Simulation summary

- ZnSnPAs (I212121), -1% biaxial strain in the (001) plane: PBE cell parameter a 5.742 Å, lattice parameter b 5.771 Å, c-axis length 11.81 Å, crystallographic density D_x 4.923 g/cc, ⟨d_NN⟩ 2.459 Å, minimum distance from As to its nearest neighbors 2.485 Å
- NiAs₂ (C2/c, #15), uniaxial strain ε = +2% along [001]: PBEsol cell parameter a 6.562 Å, lattice parameter b 5.898 Å, c-axis length 6.053 Å, crystallographic density D_x 6.708 g/cc, ⟨d_NN⟩ 2.293 Å, minimum distance from As to its nearest neighbors 2.293 Å [observed: unstrained NiAs2 (rammelsbergite, Pnnm): density 7.1 g/cm³ (specific gravity of natural mineral, ±0.1)]
- monoclinic BaBiO₃ (C2/m, #12), +1% (001) biaxial strain: r²SCAN cell parameter a 10.76 Å, lattice parameter b 6.219 Å, c-axis length 6.199 Å, crystallographic density D_x 7.795 g/cc, ⟨d_NN⟩ 2.266 Å, minimum distance from Bi to its nearest neighbors 2.138 Å [observed: BaBiO3 (perovskite, C2/m): a = 4.354 Å (pseudo-cubic cell parameter of monoclinic crystal, powder x-ray diffraction, on the paper's own axes); unstrained BaBiO3 (orthorhombic): density 7.88 g/cm³]
- Sn₄GeSeTe₄ (R3m, #160), at a pressure of 4.5 GPa: PBE cell parameter a 4.297 Å, c-axis length 52.80 Å, crystallographic density D_x 6.707 g/cc, ⟨d_NN⟩ 2.994 Å, minimum distance from Te to its nearest neighbors 2.918 Å, maximum distance from Te to its first-shell neighbors 3.142 Å
- TiSSe, sheet: LDA cell parameter a 3.370 Å, ⟨d_NN⟩ 2.421 Å, distance between the outermost atomic planes 2.966 Å
- MgIn2GeO6 (P-6m2): PBE cell parameter a 3.467 Å, c-axis length 11.81 Å, crystallographic density D_x 5.710 g/cc, ⟨d_NN⟩ 1.983 Å
- In₂GaAl₃N₆ (Cm, #8), -1.2% (001) biaxial strain: PBE cell parameter a 12.00 Å, lattice parameter b 3.233 Å, c-axis length 7.839 Å, crystallographic density D_x 5.236 g/cc, ⟨d_NN⟩ 1.945 Å, minimum distance from Ga to its nearest neighbors 1.956 Å
- rutile IrO₂, uniaxial strain ε = -2% along [110]: r²SCAN cell parameter a 4.444 Å, c-axis length 3.182 Å, crystallographic density D_x 11.86 g/cc, ⟨d_NN⟩ 1.946 Å, minimum distance from Ir to its nearest neighbors 1.928 Å, maximum distance from Ir to its first-shell neighbors 1.999 Å [observed: unstrained IrO2 (rutile, P42/mnm): a = 4.49, c = 3.14 Å; unstrained IrO2 (tetragonal, P42/mnm): density 11.7 g/cm³ (298 K)]
- RbLiTa₂O₆ (Fm3̄m, #225), at a pressure of 2.5 GPa: PBEsol cell parameter a 7.928 Å, crystallographic density D_x 7.335 g/cc, ⟨d_NN⟩ 2.146 Å
- Nb2WMoSe8 (Imm2): PBE+D3(BJ) cell parameter a 3.349 Å, lattice parameter b 25.25 Å, c-axis length 5.801 Å, crystallographic density D_x 7.427 g/cc, ⟨d_NN⟩ 2.561 Å
- RbLaS2 (R-3m), +0.8% uniaxial strain along [0001]: PBEsol cell parameter a 4.258 Å, c-axis length 22.82 Å, crystallographic density D_x 4.012 g/cc, ⟨d_NN⟩ 3.005 Å, minimum distance from Rb to its nearest neighbors 3.361 Å, maximum distance from Rb to its first-shell neighbors 3.361 Å [observed: unstrained RbLaS2 (R-3m): a = 4.292, c = 22.89 Å (Guinier powder diffraction)]
- alpha-GeTe (R3m), +0.8% biaxial strain in the (11-20) plane: PBEsol cell parameter a 4.184 Å, c-axis length 10.58 Å, crystallographic density D_x 6.258 g/cc, ⟨d_NN⟩ 2.826 Å, minimum distance from Ge to its nearest neighbors 2.826 Å, maximum distance from Ge to its first-shell neighbors 3.171 Å [observed: unstrained GeTe (R3m): density 6.14 g/cm³; unstrained GeTe (rhombohedrally distorted NaCl type, R3m): a = 4.19, c = 10.6 Å]